First-principles data

With r2SCAN+U, we obtain for CrNb2O6 in P42/mnm a volume of 11.2 Å³ per atom.
With DFT (r2SCAN), we obtain for BaAuH3 in P4/mbm a volume of 14.2 Å³ per atom.
Calculations on LiLa2FeO6 in R-3 with r2SCAN+rVV10 yield a volume of 11.1 Å³ per atom.
Calculations on CaCuO(PO4) in C2/c with DFT (r2SCAN) yield a volume of 11.3 Å³ per atom.
Calculations on K2PdO3 in C2/m (spin-paired calculation) with DFT (PBE) yield a volume of 14.6 Å³ per atom.
With DFT (PBE), we obtain for OsBe3 in Pmmn (spin-paired calculation) a volume of 9.4 Å³ per atom.
With r2SCAN+rVV10, we obtain for Na2W4O13 in I-4m2 a volume of 13.6 Å³ per atom.
With r2SCAN+D4, we obtain for Sb2OS2 in P21/c a volume of 22.2 Å³ per atom. As measured, Sb2OS2 (P-1) has a volume of 22.01 Å³/atom (diffraction).
Calculations on Mn4TaS8 in P3m1 with DFT (r2SCAN) yield a volume of 18.8 Å³ per atom.
Calculations on Bi3O3(OH)F2 in P1 (no spin) with DFT (r2SCAN) yield a volume of 16.7 Å³ per atom.
Calculations on NaCl-type LuBi with DFT (r2SCAN) yield a volume of 29.8 Å³ per atom.
With r2SCAN+U, we obtain for KCrSn2O6 in P2/m a volume of 15.1 Å³ per atom.
With DFT (r2SCAN), we obtain for Li3Mn2NiP3 in P4/nmm a volume of 15.0 Å³ per atom.
With HSE06+D3, we obtain for CaSnF4 in P4/nmm a volume of 14.5 Å³ per atom.
With r2SCAN+U, we obtain for CrHf(BO3)2 in P-1 a volume of 10.3 Å³ per atom.
Calculations on As2OS2 in Cm with r2SCAN+rVV10 yield a volume of 25.1 Å³ per atom.
Calculations on Sm5ZnBi3 in P63/mcm with DFT (r2SCAN) yield a volume of 28.4 Å³ per atom.
With DFT (r2SCAN), we obtain for CaCe2PbN in P4/mmm a volume of 24.8 Å³ per atom.
With r2SCAN+rVV10, we obtain for CrThN2H in P42/mnm a volume of 11.2 Å³ per atom.
With DFT (r2SCAN), we obtain for LaCrC2 in P4/nmm a volume of 14.6 Å³ per atom.
Calculations on ScTa4C3F in P-3m1 with r2SCAN+rVV10 yield a volume of 12.8 Å³ per atom.
With DFT (r2SCAN), we obtain for NaNiS2 in R3m a volume of 16.9 Å³ per atom.
Calculations on CrVP2S6 in C2 with r2SCAN+rVV10 yield a volume of 19.5 Å³ per atom.
Calculations on TaMnPt2Sn2 in I-42d with DFT (PBE) yield a volume of 20.6 Å³ per atom.